First-principles data

monoclinic Cd2Ge3O8 (space group C2/m), +1.2% [100] uniaxial strain | GGA-PBEsol | mean atomic volume 11.5 Å³/atom
trigonal NbPt4Se8Te2 (space group P3m1), P = 0.5 GPa | HSE06+D3(BJ) | mean atomic volume 20.2 Å³/atom
orthorhombic AlAsGa4P4 (space group Imm2) | HSE | mean atomic volume 20.8 Å³/atom
La2Zr2O7 (space group Fd-3m), +2% biaxial strain in the (001) plane | HSE | mean atomic volume 14.6 Å³/atom; vs experimental value: unstrained La2Zr2O7 (Fd-3m): volume 14.26 Å³/atom (diffraction)
tetragonal B3In2N5 (space group I-4m2) | GGA-PBEsol | mean atomic volume 9.0 Å³/atom
ZrNb2MoC4 (space group R-3m) | PET-OMAD-S (machine-learned potential) | mean atomic volume 11.2 Å³/atom
Al2TaC2 (space group Immm) | PET-OMAD-S (machine-learned potential) | mean atomic volume 11.9 Å³/atom
hexagonal SeSn2 (space group P6_3/mmc) | GGA-PBEsol | mean atomic volume 25.6 Å³/atom